When Li4Ta3NbO12 (space group R3, no. 146) is calculated with DFT-r2SCAN, the mean linear thermal expansion at 300 K is 11.6 ppm/K, the mean linear thermal expansion from 300 to 1000 K is 13.6 ppm/K, the fully quasi harmonic thermal expansion at 300 K is 12.3 ppm/K, the mean Gruneisen parameter at 300 K is 1.43, the thermal pressure at 300 K is 4.2 MPa/K and the zero point swelling is 1.06 % of volume.
We ran DFT-r2SCAN on Ba2P2TeO9 (space group P-1, no. 2) and found that its mean linear thermal expansion at 300 K is 12.0 ppm/K, its mean linear thermal expansion from 300 to 1000 K is 13.1 ppm/K, its fully quasi harmonic thermal expansion at 300 K is 12.8 ppm/K, its mean Gruneisen parameter at 300 K is 0.99, its thermal pressure at 300 K is 1.9 MPa/K and its zero point swelling is 0.72 % of volume.
We ran DFT-r2SCAN on Cu2GeS3 (space group Imm2) and found that its mean linear thermal expansion at 300 K is 11.7 ppm/K, its mean linear thermal expansion from 300 to 1000 K is 12.9 ppm/K, its fully quasi harmonic thermal expansion at 300 K is 12.4 ppm/K, its electrons part of thermal expansion is 0.1 ppm/K, its mean Gruneisen parameter at 300 K is 1.36 and its thermal pressure at 300 K is 2.8 MPa/K. In experiments on Cu2GeS3 (diamond type), the linear thermal expansion coefficient is 7.2 10⁻⁶/K.
We ran DFT-r2SCAN on Ta5N6 (space group P63/mcm, no. 193) and found that its mean linear thermal expansion at 300 K is 5.6 ppm/K, its mean linear thermal expansion from 300 to 1000 K is 6.8 ppm/K, its fully quasi harmonic thermal expansion at 300 K is 5.8 ppm/K, its mean Gruneisen parameter at 300 K is 1.83, its thermal pressure at 300 K is 5.1 MPa/K and its zero point swelling is 0.55 % of volume.
When ZnGeO3 ilmenite is calculated with DFT-r2SCAN, the mean linear thermal expansion at 300 K is 8.5 ppm/K, the mean linear thermal expansion from 300 to 1000 K is 10.0 ppm/K, the fully quasi harmonic thermal expansion at 300 K is 8.9 ppm/K, the mean Gruneisen parameter at 300 K is 1.52, the thermal pressure at 300 K is 4.7 MPa/K and the zero point swelling is 0.76 % of volume.
When Ga2GeSe (space group I-42d, no. 122) is calculated with DFT-r2SCAN, the mean linear thermal expansion at 300 K is 8.9 ppm/K, the mean linear thermal expansion from 300 to 1000 K is 9.4 ppm/K, the fully quasi harmonic thermal expansion at 300 K is 9.3 ppm/K, the mean Gruneisen parameter at 300 K is 0.95, the thermal pressure at 300 K is 1.6 MPa/K and the zero point swelling is 0.42 % of volume.
When antiperovskite Sc3InN is calculated with DFT-r2SCAN, the mean linear thermal expansion at 300 K is 8.7 ppm/K, the mean linear thermal expansion from 300 to 1000 K is 9.8 ppm/K, the fully quasi harmonic thermal expansion at 300 K is 9.0 ppm/K, the electrons part of thermal expansion is 0.1 ppm/K, the mean Gruneisen parameter at 300 K is 1.39 and the thermal pressure at 300 K is 2.9 MPa/K.
When Zn5Se4S (space group R3m, no. 160) is calculated with DFT-r2SCAN, the mean linear thermal expansion at 300 K is 7.8 ppm/K, the mean linear thermal expansion from 300 to 1000 K is 8.3 ppm/K, the fully quasi harmonic thermal expansion at 300 K is 8.0 ppm/K, the mean Gruneisen parameter at 300 K is 0.88, the thermal pressure at 300 K is 1.5 MPa/K and the zero point swelling is 0.43 % of volume.
We ran DFT-r2SCAN on Ti3GeO8 (space group C222, no. 21) and found that its mean linear thermal expansion at 300 K is 4.8 ppm/K, its mean linear thermal expansion from 300 to 1000 K is 6.2 ppm/K, its fully quasi harmonic thermal expansion at 300 K is 4.9 ppm/K, its mean Gruneisen parameter at 300 K is 1.03, its thermal pressure at 300 K is 2.8 MPa/K and its zero point swelling is 0.68 % of volume.
When SrAu2O4 (space group I41/a) is calculated with DFT-r2SCAN, the mean linear thermal expansion at 300 K is 8.6 ppm/K, the mean linear thermal expansion from 300 to 1000 K is 9.7 ppm/K, the fully quasi harmonic thermal expansion at 300 K is 8.9 ppm/K, the mean Gruneisen parameter at 300 K is 1.14, the thermal pressure at 300 K is 2.6 MPa/K and the zero point swelling is 0.62 % of volume.
When CdI2-type HfS2 is calculated with r2SCAN+rVV10, the mean linear thermal expansion at 300 K is 12.1 ppm/K, the fully quasi harmonic thermal expansion at 300 K is 13.5 ppm/K, the mean Gruneisen parameter at 300 K is 0.62, the thermal pressure at 300 K is 1.0 MPa/K, the zero point swelling is 0.44 % of volume and the volume at 300 K is 22.65 Å³/atom.
When MgZn7Se8 (space group F-43m, no. 216) is calculated with DFT-r2SCAN, the mean linear thermal expansion at 300 K is 7.8 ppm/K, the mean linear thermal expansion from 300 to 1000 K is 8.3 ppm/K, the fully quasi harmonic thermal expansion at 300 K is 8.1 ppm/K, the mean Gruneisen parameter at 300 K is 0.86, the thermal pressure at 300 K is 1.4 MPa/K and the zero point swelling is 0.42 % of volume.
When scheelite-type BaMoO4 is calculated with DFT-r2SCAN, the mean linear thermal expansion at 300 K is 11.5 ppm/K, the fully quasi harmonic thermal expansion at 300 K is 12.3 ppm/K, the mean Gruneisen parameter at 300 K is 1.12, the thermal pressure at 300 K is 2.1 MPa/K, the zero point swelling is 0.55 % of volume and the volume at 300 K is 16.98 Å³/atom. When it is measured, the linear thermal expansion coefficient is 8.53 10⁻⁶/K (powder, 298 to 1273 K, high-temperature X-ray diffraction) and the volume is 16.67 Å³/atom (298 K, diffraction).
We ran DFT-r2SCAN on GeSi7 (space group P-43m) and found that its mean linear thermal expansion at 300 K is 3.4 ppm/K, its mean linear thermal expansion from 300 to 1000 K is 4.4 ppm/K, its fully quasi harmonic thermal expansion at 300 K is 3.4 ppm/K, its mean Gruneisen parameter at 300 K is 0.57, its thermal pressure at 300 K is 0.93 MPa/K and its zero point swelling is 0.47 % of volume.
We ran DFT-r2SCAN on orthorhombic YF3 and found that its mean linear thermal expansion at 300 K is 14.8 ppm/K, its mean Gruneisen parameter at 300 K is 1.61, its thermal pressure at 300 K is 4.7 MPa/K, its zero point swelling is 0.90 % of volume, its volume at 300 K is 12.17 Å³/atom and its density at 300 K is 4.98 g/cm³. In experiments on it, the volume is 11.96 Å³/atom (diffraction) and the density is 5.07 g/cm³.
When AgCuAl2Te4 (space group I-4, no. 82) is calculated with r2SCAN+rVV10, the mean linear thermal expansion at 300 K is 7.9 ppm/K, the mean linear thermal expansion from 300 to 1000 K is 8.4 ppm/K, the fully quasi harmonic thermal expansion at 300 K is 8.3 ppm/K, the mean Gruneisen parameter at 300 K is 0.94, the thermal pressure at 300 K is 1.3 MPa/K and the zero point swelling is 0.40 % of volume.